{"formula": "LaTaO4", "sg": "P2/c", "case": "on the lattice of YTaO4", "xc": "r2SCAN", "calculated band gap Eg [eV]": 4.52}
{"formula": "ScAlN2", "sg": "P-3m1", "xc": "PBE0", "calculated band gap Eg [eV]": 2.01}
{"formula": "Ba₄O₁₀PtTi₂", "sg": "Cmce", "case": "[010] axis strained uniaxially by +2%", "xc": "HSE06", "calculated band gap Eg [eV]": 3.70}
{"formula": "CdSe₄Y₂", "sg": "P3m1", "xc": "PBE", "calculated band gap Eg [eV]": 0.54}
{"formula": "ordered LiCd₀.₅Zn₀.₅F₃", "sg": "R3", "case": "-1% biaxial strain parallel to (112̄0)", "xc": "HSE06@PBE", "calculated band gap Eg [eV]": 6.30}
{"formula": "CaMoO₆Sr₂", "sg": "Fm3̄m", "case": "at the lattice parameters of Ba₂CaMoO₆", "xc": "HSE06@PBE", "calculated band gap Eg [eV]": 3.85, "expt.": "unstrained CaMoO6Sr2 (P21/c): band gap = 2.7 eV (powder, diffuse reflectance)"}
{"formula": "CaLa2S4", "sg": "I-42d", "case": "+1% biaxial strain in the (001) plane", "xc": "HSE06@PBE", "calculated band gap Eg [eV]": 3.17, "expt.": "unstrained CaLa2S4 (Th3P4 type, I-43d): band gap = 2.7 eV (powder)"}
{"formula": "ordered Nb₀.₇₅Ta₀.₂₅O₂", "sg": "C222", "xc": "PBEsol", "calculated band gap Eg [eV]": 0.00}
{"formula": "Ge₂N₄Si", "sg": "Imma", "case": "-3% biaxial strain parallel to (001), zero out-of-plane strain", "xc": "HSE06@PBE", "calculated band gap Eg [eV]": 3.57}
{"formula": "BiCl₆Cs₂In", "sg": "P4/mmm", "case": "shear strain of +4.5% between the [110] and [001] directions", "xc": "PW91", "calculated band gap Eg [eV]": 0.00}
{"formula": "LaYAl2O6", "sg": "P-3m1", "xc": "HSE06@PBE", "calculated band gap Eg [eV]": 5.03}
{"formula": "Br₃CsCu₂", "sg": "Cmcm", "case": "-3.6% biaxial strain parallel to (001), zero out-of-plane strain", "xc": "PBE0+D4", "calculated band gap Eg [eV]": 4.13, "expt.": "unstrained Br3CsCu2 (Cmcm): optical gap = 3.89 eV (powder, photoluminescence excitation peak at room temperature)"}
{"formula": "Ni₃P₄Ru₃", "sg": "Pmm2", "xc": "PBE", "calculated band gap Eg [eV]": 0.00}
{"formula": "InS (indium monosulfide)", "case": "2D form, biaxial strain ε∥ = +0.5%", "xc": "PBE", "calculated band gap Eg [eV]": 1.98}
{"formula": "AgLi3H8N4", "sg": "I-4", "case": "-3% biaxial strain in the (001) plane", "xc": "HSE06@PBE", "calculated band gap Eg [eV]": 3.25}
{"formula": "Al₂HfO₆Sn", "sg": "P4/mmm", "case": "under 4 GPa pressure", "xc": "HSE06@PBE", "calculated band gap Eg [eV]": 2.75}